1. Cl6CsCuLa (space group No. 5): HSE maximum magnitude of the atomic-sphere moment μ(Cu) 0.66 Bohr magnetons
2. C14H18Co2N2O14 (space group P-1): HSE maximum magnitude of the atomic-sphere moment μ(Co) 2.62 Bohr magnetons
3. C6H4Cl2CuN2 (space group P21/c): HSE maximum magnitude of the atomic-sphere moment μ(Cu) 0.68 Bohr magnetons, maximum magnitude of the atomic-sphere moment μ(Cl) 0.12 Bohr magnetons
4. CaCu7O12 (space group No. 204): HSE maximum magnitude of the atomic-sphere moment μ(Cu) 0.98 Bohr magnetons
5. RbCaVBr6 (space group P312): HSE maximum magnitude of the atomic-sphere moment μ(V) 1.85 Bohr magnetons
6. AlBa2F11Mn2 (space group No. 145): HSE maximum magnitude of the atomic-sphere moment μ(Mn) 4.18 Bohr magnetons
7. O8Pd3Sb (space group No. 166): HSE maximum magnitude of the atomic-sphere moment μ(Pd) 0.21 Bohr magnetons
8. MoO5S (space group No. 2): HSE maximum magnitude of the atomic-sphere moment μ(Mo) 1.53 Bohr magnetons
9. Cr2NiO4 (space group No. 46): HSE maximum magnitude of the atomic-sphere moment μ(Cr) 2.47 Bohr magnetons, maximum magnitude of the atomic-sphere moment μ(Ni) 1.68 Bohr magnetons [experimental value: Cr2NiO4 (Fddd): ordered moment 1.49 μB (for Cr, 2 K, neutron powder diffraction), ordered moment 1.83 μB (for Ni, 2 K, neutron powder diffraction)]
10. orthopyroxene MgMnO6Si2: HSE maximum magnitude of the atomic-sphere moment μ(Mn) 4.18 Bohr magnetons
11. Ca2FeO6V (space group No. 14): HSE maximum magnitude of the atomic-sphere moment μ(Fe) 4.00 Bohr magnetons
12. Ir3La5MgO16 (space group No. 2): HSE maximum magnitude of the atomic-sphere moment μ(Ir) 0.84 Bohr magnetons, maximum magnitude of the atomic-sphere moment μ(O) 0.25 Bohr magnetons